Computed values

trigonal YTlPbI$_{6}$ in P312
functional: HSE
theoretical electronic band gap: 3.89 eV

monoclinic Al$_{3}$GaS$_{2}$Se$_{4}$ in Cm
functional: HSE
theoretical electronic band gap: 3.02 eV

orthorhombic GeSi$_{5}$ in Imm2, ε = -2.25% along [010], all other strain components zero
functional: HSE
theoretical electronic band gap: 0.90 eV

monoclinic CuNb$_{3}$O$_{8}$ in C2/c
functional: r2SCAN+D3(BJ)
theoretical electronic band gap: 0.57 eV
observed: CuNb3O8 (P21/c): band gap = 1.27 eV (powder, optical absorption edge)

monoclinic Li$_{2}$CaI$_{4}$ in C2/m
functional: GW (G0W0@r2SCAN)
theoretical electronic band gap: 6.50 eV

monoclinic Be$_{2}$Ge$_{2}$BiSb$_{3}$ in C2
functional: HISS
theoretical electronic band gap: 0.59 eV

monoclinic GeTe$_{2}$ in P2$_{1}$/c, P = 1.5 GPa
functional: HSE06+D3(BJ)
theoretical electronic band gap: 0.00 eV
observed: GeTe2 (phase not stated): optical gap = 0.81 eV (film, annealed at 120 °C, partly crystallised, Tauc plot)

trigonal Zr$_{2}$SnPtSe$_{8}$ in P3m1, (0001) plane strained biaxially by +1%
functional: r2SCAN+D3(BJ)
theoretical electronic band gap: 0.24 eV